Calculated properties

When Ba5Ru2O10 [P63/mmc, No. 194] is calculated with DFT-r2SCAN, the volume is 16.2 Å³ per atom. Measurements on it find a volume of 16.32 Å³/atom (293 K, diffraction).